{"formula": "OII-hafnium dioxide", "case": "under uniaxial strain of -3% in the [010] direction", "xc": "PET-OMat-S (machine-learned potential)", "energy relative to the unstrained cell [meV/atom]": 7.441, "uniaxial stress, positive in tension [GPa]": -8.086}
{"formula": "TaRuPtCu", "sg": "Pmmm", "xc": "r2SCAN meta-GGA", "formation energy [eV per atom]": -0.4}
{"formula": "Ta3Se2", "sg": "I4/mmm", "xc": "vdW-DF3-opt1", "calculated band gap [eV]": 0.0}
{"formula": "monoclinic CsRb₂Ir₃S₆", "sg": "Cm", "case": "+2% (001) biaxial strain", "xc": "DFT (PBEsol)", "remark": "without LO-TO splitting", "highest zone-center phonon frequency [cm⁻¹]": 363}
{"formula": "cubic LiZrIrPb", "sg": "F-43m", "xc": "WC", "volume [Å³ per atom]": 17}
{"formula": "tetragonal YTiSi", "sg": "P4/nmm", "xc": "r2SCAN meta-GGA", "lattice constant a [Å]": 4.042, "lattice constant c [Å]": 7.564, "density [g/cm³]": 4.431, "mean distance to the nearest neighbour [Å]": 2.789, "mean distance from Si to its 9 nearest neighbours [Å]": 2.873, "lab value": "a = 4.029 Å (powder X-ray diffraction)"}
{"formula": "triclinic CuHg₂GaTe₃S", "sg": "P1", "xc": "DFT-LDA", "energy of mixing from CuHg2GaTe4 and CuHg2GaS4 in the I-4 structure [meV/atom]": 17.40}
{"formula": "orthorhombic Nb₃Ru₆InGa₂", "sg": "Immm", "xc": "r2SCAN meta-GGA", "density [g/cm³]": 10.48, "mean distance to the nearest neighbour [Å]": 2.655, "lattice constant a [Å]": 4.396, "lattice constant b [Å]": 6.227, "lattice constant c [Å]": 13.19, "mean distance from Ga to its 8 nearest neighbours [Å]": 2.674}